First-principles data

According to DFT (LDA), MgRuCoSi (F-43m, #216) (constrained to the MgRuRhSi lattice) has a density of states within about 0.2 eV of the Fermi level of 0.662 states/eV per atom, a mean Fermi velocity of 3.962 10⁵ m/s and a largest spin moment on one atom of 0.000 μB.

According to DFT-r2SCAN, NiAgAl (Cmcm, #63) (remark: doubtful: it relaxed to a cell whose proportions differ from the given one's by over 8%; without LO-TO splitting) has a top optical phonon of 345 cm-1.

According to r2SCAN+D3(BJ)-ATM+SOC, tantalum(V) oxide (C2/m, #12) (remark: doubtful: a label or description may not fit the structure that was computed) has a computed band gap of 3.6 eV. In the lab, Ta2O5 (phase not stated) shows a band gap of 4.0 eV.

At the r2SCAN+rVV10 level, MgGeZn2O4 (Pmm2, #25) shows a mean electron mass of 0.58 m_e.

At the DFT (LDA) level, TaNbCo6Al4 (I4/mmm) (-2.25% biaxial strain in the (001) plane) shows a density of states within about 0.4 eV of the Fermi level of 0.572 states/eV per atom.

According to SOGGA, Ba3CdO4 (Cmmm, #65) (constrained to the Ba3SrO4 lattice) (remark: without LO-TO splitting) has a top optical phonon of 403 cm-1.

According to rSCAN, dilithium peroxide (P-62m, #189) has a computed band gap of 2.5 eV. As measured, LiO (P63/mmc) has an optical gap of 3.0 eV (powder, 295 K, UV/Vis diffuse reflectance).

At the LDA (VWN) level, Ti5Al (Cmmm) shows a density of states within about 0.4 eV of the Fermi level of 1.325 states/eV per atom.